| Crystal | Symmetry | Case | Theory | Remark | Maximum zone-center phonon frequency (no LO-TO splitting) [cm^-1] | experiment |
|---|---|---|---|---|---|---|
| SiO2 | P6322 | - | Tersoff (force field) | without LO-TO splitting | 1239 | SiO2 (P42/mnm): highest zone-centre phonon = 966.2 cm⁻¹ (Raman) |
| tetragonal CuO | P4_2/mmc | uniaxially strained by +2.4% along [001] | CHGNet 0.3.0 (machine-learned potential) | without LO-TO splitting | 351 | unstrained CuO (monoclinic tenorite, C2/c): highest zone-centre phonon = 633.5 cm⁻¹ (powder, in situ Raman) |
| trigonal Se | P3_121 | under biaxial strain of +3% in the (0001) plane | PBE+D3(BJ) | without LO-TO splitting | 208 | unstrained Se (trigonal selenium, P3121): highest zone-centre phonon = 237 cm⁻¹ (single crystal, A1, Raman) |
| tetragonal SnF2 | P4_12_12 | uniaxially strained by -1.6% along [100] | PET-OMat-S (machine-learned potential) | without LO-TO splitting | 408 | - |